Computed values

With DFT-PBE, we obtain for a neutral Ga-on-Co antisite in Heusler Co2MnGa (Fm-3m) (32-atom cell) (remark: doubtful) a net spin moment of the cell of 33.26 μB.

Calculations on a neutral S monovacancy (V_S) (next to 3 Mg and 3 Pb) in Mg2Pb2SSe3 (No. 1) (32-atom cell, from the pure elements) with DFT (LDA) (remark: doubtful: it includes the strain energy of another functional's geometry) yield a formation energy of 2.9 eV.

When WMoS4 (alloy, P63/mmc) is measured, the band gap is 2.2 eV (1 layer, 300 K, scanning tunnelling spectroscopy). Calculations on a sheet of WMoS4 (Pmmn) (1 layer) with PBE0@PBE yield a calculated band gap of 3.0 eV.

In the lab, bulk InP (sphalerite, F-43m) shows a band gap of 1.35 eV (at Γ). Calculations on a zinc-blende InP(110) slab (4.2 Å film) with HSE06@PBE yield a calculated smallest direct gap of 2.508 eV.